Simulation summary

Ni2PAsSe6 (space group Cm), -3.6% biaxial strain in the (001) plane, other dimensions held by rev-vdW-DF2 => D(E) averaged from about 0.2 eV below to about 0.2 eV above EF 0.662 states/eV per atom, strain energy 28.46 meV atom⁻¹, average in-plane stress (tensile positive) -6.500 GPa
wurtzite H4NF by PBEsol => calculated band gap 6.19 eV
Sr2RhO2S2 (space group Imm2), -0.75% uniaxial strain along [001] by PBE => net magnetic moment μ 0.12 μB per atom
Ti3Ag (space group Pm-3m), -1% biaxial strain in the (001) plane by EAM (force field) => average volume per atom 17.9 Å³ per atom; vs expt.: unstrained Ti3Ag (P4/mmm): volume 17.31 Å³/atom (diffraction)
Cu2AlGaO4 (space group Imm2), -1% biaxial strain in the (001) plane by LDA (remark: doubtful) => hole conductivity effective mass (directional harmonic mean) 2.297 m_0
BiNiO2S (space group P4mm) by PBE => average volume per atom 15.5 Å³ per atom
CoNiGeSi (space group Pmn2_1), -1.2% uniaxial strain along [010] by LDA => average volume per atom 12.0 Å³ per atom
Ba2SrTi3O9 (space group Pmm2) by r2SCAN => longest Ba–neighbour distance in the first coordination sphere 2.898 Å
beta′-MgAg by r2SCAN => D(E) averaged from about 0.2 eV below to about 0.2 eV above EF 0.270 states/eV per atom, average Fermi velocity 13.23 10⁵ m/s
3R-tungsten disulfide by LDA => calculated band gap 0.82 eV; vs expt.: optical gap 2.07 eV (3R)
ThAl2 (space group P6/mmm) by MACE-MPA-0 (machine-learned potential) => average volume per atom 23.3 Å³ per atom; vs expt.: volume 23.13 Å³/atom (diffraction)
YZnFeO4 (space group R3m) by PET-OMat-S (machine-learned potential) => average volume per atom 12.9 Å³ per atom
SnHf5N8 (space group R-3m), -1% biaxial strain in the (0001) plane by MACE-MPA-0 (machine-learned potential) => average volume per atom 13.1 Å³ per atom
ordered CsCl0.75Br0.25 (space group Pmmm) by MACE-MPA-0 (machine-learned potential) (remark: without LO-TO splitting) => top zone-centre optical mode 146 cm⁻¹
HfTiNb2Si8 (space group Imm2) by PBEsol => E_f -0.56 eV atom⁻¹
Ta6CN5 (space group P2/m), at 3 GPa by PBE => average volume per atom 10.9 Å³ per atom
KInHf2O6 (space group P4/mmm) by r2SCAN => calculated Eg (direct) 0.850 eV
RbKBi2O4 (space group C2) by SevenNet-0+D3(BJ) (machine-learned potential) (remark: without LO-TO splitting) => top zone-centre optical mode 520 cm⁻¹
Li2AgSn (space group Fm-3m) by LDA => elastic constant C44 51.66 GPa, ν (Hill average) 0.320
K2PbO3 (space group Cmcm) by SevenNet-0 (machine-learned potential) => average volume per atom 19.8 Å³ per atom; vs expt.: K2PbO3 (P63/mcm): volume 15.87 Å³/atom (diffraction)
Zn6GaSb (space group P-6m2) by rev-vdW-DF2 (remark: doubtful: it includes the strain energy of another functional's geometry) => E_f 0.12 eV atom⁻¹
MgTiO3 (space group C2/m) by LDA => E_f -3.26 eV atom⁻¹; vs expt.: MgTiO3 (R-3): formation enthalpy -1573.6 kJ/mol
Ti2NbN3 (space group P-3m1), -1.2% biaxial strain in the (0001) plane by PBE (remark: doubtful) => strain energy 3.680 meV atom⁻¹
TaSnS2Se2, isolated sheet, +1.6% biaxial strain in its plane by SevenNet-l3i5 (machine-learned potential) => strain energy 3.279 meV atom⁻¹, mean in-plane stress (σxx + σyy)/2 (negative in compression) 0.794 N/m
HfAu (space group Pm-3m), on the lattice of HfCu by PBEsol => D(E) averaged from about 0.2 eV below to about 0.2 eV above EF 1.008 states/eV per atom, average Fermi velocity 4.786 10⁵ m/s, elastic constant C11 295.6 GPa, elastic constant C12 311.9 GPa, elastic constant C44 84.96 GPa
MoSeTe (space group P-6m2) by PBE => CBM effective mass 0.71 m_0
LaYSc2O6 (space group Cm), +2% biaxial strain in the (001) plane, other dimensions held by vdW-DF-cx => hole conductivity effective mass (directional harmonic mean) 2.391 m_0
GaB2Sb3 (space group P3m1) by r2SCAN => D(E) averaged from about 0.2 eV below to about 0.2 eV above EF 0.079 states/eV per atom
Fe2CoNi (space group P2/m) by EAM (force field) (remark: without LO-TO splitting) => top zone-centre optical mode 306 cm⁻¹
ordered SnS1.8Se0.2, isolated sheet, +2% biaxial strain in its plane by PBEsol (remark: doubtful) => electron affinity χ 5.35 eV
shandite-type Ni3Tl2S2 by WC => D(E) averaged from about 0.2 eV below to about 0.2 eV above EF 0.606 states/eV per atom
FeReVO6 (space group P4_2nm) by r2SCAN => largest single-site spin moment (m_max) 3.860 Bohr magnetons